First-principles data

crystal, space group, case, functional, remark, result, experimental value
PdNiCu₄, P4/mmm, -, HSE06, -, computed energy band gap 0.00 eV, -
Cr₂PdTe₆, -, "neutral Va_Cr in a sheet, 36-site supercell", HSE06, "doubtful: the moment doesn't fit the electron count, so bands are partly filled on this k-mesh", computed occupied-unoccupied gap 0.000 eV; total magnetization of the cell 19.71 μB; maximum local spin moment 3.327 μB, -
Mg2ScNbO6, R3, "Cl substituting for O (site 1 of 2), 1 in 24", HSE06, -, substitution energy E_sub 4.36 eV, -
Cs₂NbClI₅, I4mm, -, mBEEF, -, density of states N(E) averaged over approximately E_F ± 0.4 eV 0.709 states/eV per atom, -
V₂IrC, -, "slab cut parallel to the (11-20) plane, ≈7-Å-thick layer with the outermost Ir substituted by Co, indices in the ordered crystal's lattice basis", r2SCAN, doubtful, spin polarization near the Fermi level 21.59 %; maximum local spin moment 1.947 μB, -
Ga6N3P2As, Pm, "neutral P vacancy (site 1 of 2), 24-atom cell, from the pure elements", N12, doubtful: it includes the strain energy of another functional's geometry, formation energy E_f 2.48 eV, -
(001)-oriented Ir₂In₅ surface, C2/c, t_film = 7.6 Å, r2SCAN+SOC, -, density of states N(E) averaged over approximately E_F ± 0.2 eV 0.427 states/eV per atom, -
ScMo2Al2In2, Imm2, -, PBEsol+DMFT, -, maximum PM-phase persistent d-shell moment 0.141 μB; maximum short-time (τ = 0) d-shell moment 1.770 μB; m*/m_band 1.120, -
Ga2Se2Te, I41md, "Bi substituting for Te, 1 in 6", r2SCAN+D4, -, computed largest energy gap near the Fermi level 0.817 eV; computed occupied-unoccupied gap 0.817 eV, -
Sc₂Ru₄GaAl, P4/mmm, "neutral Ru_Sc (site 1 of 2), relative to the pure elements, supercell of 32 atoms", r2SCAN, -, formation energy E_f 1.74 eV, -
Ca2LaSe3, P-3m1, "neutral Se interstitial, 24-atom cell", PBEsol, -, density of states N(E) averaged over approximately E_F ± 0.4 eV 0.184 states/eV per atom, -
ZrTa₂MoS₈, Pmm2, -, r2SCAN+D3(BJ), -, compression modulus 52 GPa, -
RbCu₄Se₃, P4/mmm, "Au_Cu, sublattice concentration 1/16", PBEsol, -, density of states N(E) averaged over approximately E_F ± 0.4 eV 0.469 states/eV per atom, -
(110)-oriented La₂FeGe₄ surface, Amm2, t_film = 7.6 Å, HSE06, doubtful: it includes the strain energy of another functional's geometry, E_surf 1.04 J m-2, -
Zr2TiGeO8, Cmm2, "P substituting for O (site 1 of 4), 1 in 16", PBEsol, -, computed occupied-unoccupied gap 0.534 eV, -
Fe₈N, -, "slab cut parallel to the (101) plane, ~8 Å thick, outermost Fe replaced by Co", HSE06, -, net magnetic moment μ 2.43 μB/atom, -
(110)-oriented Hf₂MnIr surface, P4/mmm, t_film = 11.2 Å, r2SCAN, -, mean NN distance 2.740 Å; film thickness t from the outermost nuclear positions 9.229 Å; shortest interatomic distance 2.683 Å, -
In₂Ga₃N₅, I-4m2, -, r2SCAN+rVV10, -, computed largest energy gap near the Fermi level 0.860 eV; computed occupied-unoccupied gap 0.860 eV, "In2Ga3N5 (alloy, P63mc): band gap 2.05 eV (film, optical transmission)"
CsRhS₂, C2/m, -, HSE06, -, average volume per atom 22.2 A^3/atom, -
WTi3O8, Immm, "(001) surface, 10.0 Å film", MACE-MPA-0 (machine-learned potential), -, E_surf 0.52 J m-2, -
ZrAuIn, P6₃mc, -, PBEsol, -, lowest optical-branch frequency at the BZ center (negative for an imaginary mode) 67.55 cm⁻¹, -
Sc₆Ga₂O, Fm-3m, "neutral Va_Sc, 36-site supercell", r2SCAN, -, average outward breathing displacement of the defect's nearest neighbours 0.071 Å; largest host-atom relaxation distance 0.165 Å, -
(101)-oriented CoCu₈ surface, I4/mmm, t_film = 9.7 Å, HSE06, -, WF 4.30 eV, -
Nb₄Ru₅Ir, P-1, -, r2SCAN-L, doubtful: it includes the strain energy of another functional's geometry, formation energy from the elements -0.27 eV per atom, -
(100)-oriented SnGeTe₂ surface, Fdd2, t_film = 15.1 Å, r2SCAN, -, computed direct band gap 0.413 eV, -
Sc6Sn2N, Fm-3m, -, LDA, -, density of states N(E) averaged over approximately E_F ± 0.2 eV 1.082 states/eV per atom, -
Heusler TiPd2Sn, Fm-3m, -, r2SCAN, -, unit cell dimension a 6.418 Å; ρ 9.532 g/cc; mean NN distance 2.779 Å; shortest interatomic distance 2.779 Å, "a = 6.335 Å (cubic MnCu2Al-type full Heusler, 300 K, powder XRD)"
(11-20)-oriented Au₂InSn surface, R3m, t_film = 4.0 Å, r2SCAN, doubtful, density of states N(E) averaged over approximately E_F ± 0.2 eV 0.426 states/eV per atom, -
(001)-oriented ZrNiSi surface, I4/mmm, t_film = 6.5 Å, r2SCAN, -, WF 2.97 eV, -
Sc₃BiTe₂, -, "slab cut parallel to the (001) plane, ≈12-Å-thick layer with the outermost Te substituted by S, indices in the ordered crystal's lattice basis", PBEsol, -, computed energy band gap 0.00 eV, -
CaV₂O₄, Cmcm, "Cd_V, sublattice concentration 1/12", PBEsol, -, density of states N(E) averaged over approximately E_F ± 0.4 eV 0.522 states/eV per atom, -
(100)-oriented Ta₂Nb surface, I4/mmm, t_film = 9.8 Å, PBEsol, -, density of states N(E) averaged over approximately E_F ± 0.2 eV 0.836 states/eV per atom, -